- rutile niobium(IV) oxide in No. 136: DFT-PBEsol volume 11.7 Å³ per atom; vs lab value: NbO2 (I41/a): volume = 11.72 Å³/atom (diffraction)
- NbNi in No. 51: DFT-PBEsol density of states within about 0.4 eV of the Fermi level 0.978 states/eV per atom